DFT results

MgZn2Be3Te6 (space group I-42d), start: r²SCAN; G0W0@r2SCAN; least direct gap by G0W0 from r2SCAN: 3.32 eV; excess of the least direct gap over the band gap by G0W0 from r2SCAN: 0.02 eV
Cs₆BaBi₄Zr₄O₁₈ (space group P2/m); r2SCAN meta-GGA; density: 6.03 g/cm³; energy above competing phases: 75 meV/atom; cohesive energy: 5.04 eV/atom
Mn₂Rh₃Bi (space group P-3m1); r2SCAN meta-GGA; energy of formation: -0.31 eV/atom
AmF₂ (space group Pnma); r2SCAN meta-GGA; shear modulus: 21 GPa; Young's modulus: 57 GPa
Ni₂CuAl (space group Pmma); RPBE; adsorption energy of O by RPBE: -0.22 eV; adsorption energy of C by RPBE: 2.07 eV; adsorption energy of C less that of O by RPBE: 2.29 eV
Cs4NaSnWO3F9 (space group R3m); r2SCAN meta-GGA; density: 4.86 g/cm³; energy above competing phases: 4 meV/atom; cohesive energy: 4.52 eV/atom
Gd7AlTaV7O32 (space group Fmm2); HSE06 hybrid DFT; energy of formation: -3.04 eV/atom
(02-21)-oriented NiPt surface (space group R-3m); r2SCAN meta-GGA; work function: 4.96 eV
CaC2-type barium dioxide; r2SCAN meta-GGA (remark: without LO-TO splitting); top optical phonon: 908 cm-1; vs experiment: highest zone-centre phonon 843 cm⁻¹ (powder, Raman)
Sc₅Pt₉ZnSn₄ (space group I-4), helium interstitial; r2SCAN meta-GGA; binding energy of one added He atom: -0.93 eV; volume that one added He atom takes up: 3.8 Å³; change of the cell's net moment with one He atom added: 0.00 μB
RbIrO3 (space group P63/mmc); r2SCAN meta-GGA; energy of formation: -1.16 eV/atom
Gd2Cr3O12 (space group Fddd); r2SCAN meta-GGA (remark: the magnetic order is undecided); largest atomic moment: 6.85 μB; magnetisation: 0.00 T; lead of parallel spins over the best other order: 0.0 meV per magnetic atom